{"formula": "Li2BeCl4", "sg": "Pnma, #62", "xc": "r2SCAN0", "total magnetic moment per atom [Bohr magnetons per atom]": 0.00}
{"formula": "Cr3GeC", "sg": "Cmcm", "xc": "PBEsol", "shear modulus [GPa]": 116, "Young's modulus [GPa]": 297}
{"formula": "Fe2Ni3Zn", "sg": "Cmmm", "xc": "r2SCAN", "maximum on-site magnetic moment [μB]": 3.10, "net magnetization [T]": 1.35, "absolute spin polarisation at the Fermi level [%]": 43, "energy of the lowest non-ferromagnetic order relative to the ferromagnetic state [meV per magnetic atom]": 15}
{"formula": "half-Heusler YNiBi", "sg": "F-43m, #216", "xc": "MS2", "E_f [eV per atom]": -0.69}
{"formula": "ZnBe2S3", "sg": "C2, #5", "xc": "r2SCAN+rVV10", "total magnetic moment per atom [Bohr magnetons per atom]": 0.00}
{"formula": "HoCu2O4", "sg": "C2/c, #15", "xc": "r2SCAN", "mean atomic volume [Å3/atom]": 10.7}
{"formula": "Pd4Hg4CdTe", "sg": "P-4m2", "xc": "r2SCAN+rVV10", "B_0 [GPa]": 100}
{"formula": "Cu3Ga2Sb3", "sg": "P3", "xc": "r2SCAN+rVV10", "E_f [eV per atom]": -0.08}
{"formula": "CaRu2", "sg": "Fd-3m, #227", "xc": "r2SCAN", "total magnetic moment per atom [Bohr magnetons per atom]": 0.63}
{"formula": "wurtzite lanthanum nitride", "xc": "r2SCAN", "mean atomic volume [Å3/atom]": 21.9, "measured": "LaN (Fm-3m): volume 18.62 Å³/atom (diffraction)"}
{"formula": "MnPdAs", "sg": "Pnma, #62", "xc": "r2SCAN", "mean atomic volume [Å3/atom]": 16.0}
{"formula": "V5Mn2Zn3", "sg": "Pmma, #51", "xc": "r2SCAN", "density ρ [g/cc]": 6.88, "formation energy ΔE_cp relative to the most competing phases [meV/atom]": 26, "cohesive energy [eV per atom]": 3.54, "N(E_F) [per eV per atom]": 0.52}
{"formula": "dicobalt nitride", "sg": "P-4m2, #115", "xc": "r2SCAN", "E_f [eV per atom]": 0.24}
{"formula": "Sr5GeP2", "sg": "C2/c, #15", "xc": "r2SCAN", "theoretical energy band gap [eV]": 0.28}
{"formula": "Zr2NiAs2", "sg": "P63/mmc, #194", "xc": "r2SCAN", "mean atomic volume [Å3/atom]": 17.5}
{"formula": "ZrTiMn3Ni", "sg": "R3m, #160", "xc": "r2SCAN", "maximum on-site magnetic moment [μB]": 3.21, "net magnetization [T]": 0.91, "absolute spin polarisation at the Fermi level [%]": 21}